FeCo2Pb in Fm-3m, no. 225 | SevenNet-0 (machine-learned potential) (remark: without LO-TO splitting) | highest phonon wavenumber at q = 0 (without LO–TO splitting) 155 cm-1
AlGaN2 in P3m1, no. 156 | GGA-PBEsol | energy relative to the ordered P-3m1 structure 2.947 meV per atom
CuSO4 in I-4 | AM05 | V/N 13 A^3/atom; vs experimental value: CuSO4 (Pnma): volume 11.30 Å³/atom (diffraction)
HfRhGe in Pnma, no. 62 | GGA-PBEsol | E_f -0.9 eV/atom
TaIr2Al5 in I4/mmm, no. 139, on the lattice of TaCo2Al5 | AM05 | near-Fermi-level density of states (DOS, window half-width ≈ 0.2 eV) 0.141 states/eV per atom
Y3ScGa4O12 in Pm, no. 6, on the lattice of Y3ScAl4O12 | r2SCANh | calculated Eg (direct) 6.659 eV
CoPS in Pmn2_1, no. 31 | mBJ | strong-absorption edge at α = 10 × 10⁴ cm⁻¹ 1.895 eV | power reflection coefficient at 589 nm 43.11 % | real refractive index (589 nm) 4.617 | optical extinction coefficient at a wavelength of 589 nm 0.954 | real refractive index (193 nm) 2.037 | optical extinction coefficient at a wavelength of 193 nm 2.267
La2AgAuGa4 in Amm2, no. 38 | DFT-LDA | calculated E_gap 0.0 eV